Formula; Space group; Case; Theory; Remark; Result; experiment
Zr2AlBiTe2; P-4m2, No. 115; -; MACE-MPA-0 (machine-learned potential); -; "isotropic shear modulus μ (Hill approximation) 50.05 GPa; Young's modulus (Voigt–Reuss–Hill average) 124.0 GPa; single-crystal elastic constant C11 123.8 GPa; single-crystal elastic constant C12 69.93 GPa; single-crystal elastic constant C13 46.77 GPa; single-crystal elastic constant C33 139.4 GPa"; -
SrAl2Te4; I422, No. 97; in the BaAl2Te4 lattice; DFT-PBEsol; -; "isotropic shear modulus μ (Hill approximation) 12.83 GPa; Young's modulus (Voigt–Reuss–Hill average) 31.69 GPa; single-crystal elastic constant C11 26.64 GPa; single-crystal elastic constant C12 14.51 GPa; single-crystal elastic constant C13 10.87 GPa"; -
TaNbS8; P422, No. 89; -; MACE-MPA-0 (machine-learned potential); -; "isotropic shear modulus μ (Hill approximation) 36.65 GPa; Young's modulus (Voigt–Reuss–Hill average) 89.82 GPa; single-crystal elastic constant C11 120.2 GPa; single-crystal elastic constant C12 36.09 GPa; single-crystal elastic constant C13 9.30 GPa; single-crystal elastic constant C33 140.7 GPa"; -
AgAuY2O4; P-6m2, No. 187; -; MACE-MPA-0 (machine-learned potential); -; "isotropic shear modulus μ (Hill approximation) 30.45 GPa; Young's modulus (Voigt–Reuss–Hill average) 83.30 GPa; single-crystal elastic constant C11 158.4 GPa; single-crystal elastic constant C12 62.64 GPa; single-crystal elastic constant C13 73.62 GPa; single-crystal elastic constant C33 225.8 GPa"; -
boron arsenide; P63/mmc, No. 194; -; DFT (LDA); doubtful; "isotropic shear modulus μ (Hill approximation) 42.91 GPa; Young's modulus (Voigt–Reuss–Hill average) 104.9 GPa; single-crystal elastic constant C11 360.7 GPa; single-crystal elastic constant C12 99.13 GPa; single-crystal elastic constant C13 0.03 GPa; single-crystal elastic constant C33 23.53 GPa"; "BAs (cubic, F-43m): Young's modulus = 388 GPa (single crystal); BAs (zinc blende, F-43m): shear modulus = 128 GPa (single crystal, from measured elastic constants)"
InSc5Al2N8; I-4m2, No. 119; -; PET-OMat-S (machine-learned potential); -; "isotropic shear modulus μ (Hill approximation) 54.07 GPa; Young's modulus (Voigt–Reuss–Hill average) 144.2 GPa; single-crystal elastic constant C11 238.1 GPa; single-crystal elastic constant C12 77.17 GPa; single-crystal elastic constant C13 120.2 GPa; single-crystal elastic constant C33 190.2 GPa"; -
CuPt-ordered Ga2PAs; R3m; on the lattice of Al2PAs; DFT-PBEsol; -; "isotropic shear modulus μ (Hill approximation) 47.29 GPa; Young's modulus (Voigt–Reuss–Hill average) 116.3 GPa; single-crystal elastic constant C11 142.5 GPa; single-crystal elastic constant C12 40.72 GPa; single-crystal elastic constant C13 31.97 GPa"; -
MgCoO2; Pmmm, No. 47; -; rigid-ion Morse (force field); -; "isotropic shear modulus μ (Hill approximation) 97.87 GPa; Young's modulus (Voigt–Reuss–Hill average) 244.9 GPa"; -
Sn2GeN4; P21/m, No. 11; -; DFT-PBEsol; -; "isotropic shear modulus μ (Hill approximation) 41.05 GPa; Young's modulus (Voigt–Reuss–Hill average) 111.9 GPa; νH 0.363; Vickers hardness (empirical model) 6.198 GPa; longitudinal wave velocity of the polycrystalline aggregate 5.771 km s⁻¹"; -
Ta2TiVC4; C2/m, No. 12; -; PET-OMAD-S (machine-learned potential); -; "isotropic shear modulus μ (Hill approximation) 166.0 GPa; Young's modulus (Voigt–Reuss–Hill average) 416.3 GPa"; -
CoCu; C2/m, No. 12; -; EAM (force field); -; "isotropic shear modulus μ (Hill approximation) 61.44 GPa; Young's modulus (Voigt–Reuss–Hill average) 160.8 GPa; νH 0.309; longitudinal wave velocity of the polycrystalline aggregate 5.001 km s⁻¹; vt (polycrystal) 2.629 km s⁻¹; Debye temperature from elastic constants 388.4 K"; -
TiHfGe2Si2; C2, No. 5; -; PET-OMAD-S (machine-learned potential); -; "isotropic shear modulus μ (Hill approximation) 87.35 GPa; Young's modulus (Voigt–Reuss–Hill average) 212.7 GPa"; -